Simulation summary

We ran PBEsol+DMFT on 1T-MnSe2 (space group P-3m1) and found that its largest lasting moment of a d shell in the paramagnet is 3.105 μB and its largest instantaneous moment of a d shell is 3.350 μB.

We ran DFT (PBEsol) on KBa2SbO (space group P4/mmm) (remark: doubtful: the gap is so narrow that the bands may be inverted) and found that its hole mass (harmonic mean over directions) is 0.082 m_e.

When Ta3Cr2 (space group No. 139) (with the lattice vectors of Ta3Mo2) is calculated with DFT-LDA, the density of states within about 0.2 eV of the Fermi level is 1.250 states/eV per atom.

When KMg2BO3Br2 (space group R32) is calculated with PBEsol+U, the hole mass (harmonic mean over directions) is 2.176 m_e.

We ran PET-OMat-S (machine-learned potential) on Y2RhNi (space group No. 123) (remark: without LO-TO splitting) and found that its top optical phonon is 204 cm⁻¹.

We ran PET-OMAD-S (machine-learned potential) on InGaN2 (space group No. 115) and found that its volume is 13.3 Å³ per atom.

When Zn3HgW2O8 (space group No. 1) is calculated with DFT (PBEsol), the bulk modulus is 81 GPa.

We ran HSE06 hybrid DFT on Cs2SrPb2Se4 (space group No. 12) and found that its lowest optical phonon at the zone centre (negative if imaginary) is 21.93 cm⁻¹.

Experimentally, PdCoO2 (R-3m) has a highest zone-centre phonon of 730 cm⁻¹ (delafossite, single crystal). When PdCoO2 delafossite is calculated with vdW-DF2 (remark: without LO-TO splitting), the top optical phonon is 627 cm⁻¹.

We ran HSE06 hybrid DFT on MgAgAl (space group No. 74) and found that its density of states within about 0.4 eV of the Fermi level is 0.226 states/eV per atom and its highest zone-centre vibration of the computed cell is 397.4 cm⁻¹.

We ran r2SCAN+rVV10 on SnCdSe2 (space group No. 186) and found that its energy of formation is -0.39 eV per atom.

When Hf2N2S (space group No. 194) is calculated with PET-OMAD-S (machine-learned potential), the shear modulus (Hill average) is 75.95 GPa, the Young's modulus (Hill average) is 199.1 GPa, the elastic constant C11 is 295.1 GPa, the elastic constant C12 is 164.8 GPa, the elastic constant C13 is 99.55 GPa and the elastic constant C33 is 270.2 GPa.